First-principles data

According to PBEsol, the potassium gold selenide KAuSe [Cmcm, #63] (remark: without LO-TO splitting) has a highest zone-center phonon frequency of 236 cm-1.
At the DD-RSH-CAM level, BiO<sub>2</sub> (bismuth dioxide) [C2/c, #15] shows a computed smallest direct gap of 2.985 eV. Experimentally, it has an optical gap of 2.0 eV (at an unstated temperature).